First-principles data

fluorite CdF2 (Fm-3m, cubic) was studied in HSE06, where its theoretical least direct gap equals 5.82 eV. Measurements on it find a smallest direct gap of 8.7 eV. Within linear response in r²SCAN, orthorhombic B4TcV3 (Pmm2, orthorhombic) is found to have an electron-phonon coupling λ of 0.39. pyrite-type O2Sn was studied in AMSET (on r²SCAN's bands), where its mobility of electrons in the photodiode equals 186.0 cm²/(V s) and its mobility of holes in the photodiode equals 4.0 cm²/(V s). Within time-dependent r²SCAN, rhombohedral Au12Sn6Tl (R-3, rhombohedral) is found to have a main peak of electron energy loss by TDDFT of 18.3 eV. the monoclinic NO3Zr8 (100) surface (C2/m, monoclinic) was studied in r2SCAN, where its surface energy equals 1.81 J/m2. Within r2SCAN, orthorhombic Ba3MgSn3 (Cmcm, orthorhombic) (remark: the magnetic order is undecided) is found to have a net moment of 0.06 μB/atom. tetragonal Ga4Sb2SnTe (I-42m, tetragonal) was studied in HSE06, where its theoretical band gap equals 0.66 eV. half-Heusler NiSbTi was studied in Meep, on r²SCAN, where its wire-grid extinction ratio at 365 nm equals 34.5 dB and its wire-grid transmittance at 365 nm equals 64 %. Within r²SCAN+rVV10, the rhombohedral CI2Sc2 (01-18) surface (R-3m, rhombohedral) is found to have a surface energy of 0.28 J/m2. double perovskite Ba2InNbO6 was studied in evGW0 from r²SCAN, where its least direct gap by evGW0 equals 5.87 eV. BiScSe2 (R-3m) was studied in r²SCAN+rVV10, where its net moment equals 0.00 μB/atom. Within HISS, NaCl-type HgS is found to have a theoretical band gap by HISS of 0.00 eV. In the lab, HgS (cinnabar (alpha), P3121) shows a band gap of 2.1 eV (direct). Within HSE06, HfGeTe4 (Cmc21) is found to have a theoretical band gap of 0.78 eV. In experiments on it, the band gap is 0.6 eV (UV-vis-NIR absorption). Within HSE06, 3C-CSi is found to have a theoretical least direct gap of 5.72 eV, a density of 3.24 g/cm³ and an energy above competing phases of -275 meV/atom. As measured, it has a smallest direct gap of 6.0 eV (3C, 298 K) and a density of 3.21 g/cm³ (3C). Within r²SCAN+rVV10, orthorhombic LiSr3Tl (Cmcm, orthorhombic) is found to have an energy of formation of -0.24 eV/atom. Within r²SCAN, from the Fermi surface, Zr3Ti3N (Fd-3m) is found to have a mean plasma frequency of 1.52 eV. hexagonal CsO2Tb (P6_3/mmc, hexagonal) was studied in r²SCAN+rVV10, where its density equals 7.30 g/cm³ and its energy above competing phases equals -61 meV/atom. Within phonons alone in r²SCAN, at 300 K, CaLaCu4 (Imm2) (spin-orbit: if heavy) is found to have a phonon-limited resistivity at 300 K in r2SCAN, with any correction for spin-orbit coupling of 33.41 μΩ cm and a mean free path of electrons at 300 K of 5.02 nm. Within DD-RSH-CAM, orthorhombic LiN3Si2 (Cmc2_1, orthorhombic) is found to have a theoretical excess of the least direct gap over the band gap by DD-RSH-CAM of 0.47 eV. Within strained cells' stresses (r²SCAN+rVV10), trigonal Bi4SnTe7 (P-3m1, trigonal) is found to have a longitudinal modulus, as AMSET was given it of 58 GPa. Within r2SCAN, tetragonal Fe5Sn7 (I4mm, tetragonal) is found to have a bulk modulus of 65 GPa. Within r²SCAN, with independent particles, Ca3Bi4 (Cmcm) is found to have a film's extinction coefficient k at 248 nm of 2.24 and a film's refractive index n at 248 nm of 1.51. the tetragonal Ni8U (110) surface (I4/mmm, tetragonal) (no spin) was studied in r2SCAN, where its work function equals 4.78 eV. Within r²SCAN+U, orthorhombic LiO5V2 (Pmn2_1, orthorhombic) is found to have a lowest optical vibration of 60 cm⁻¹.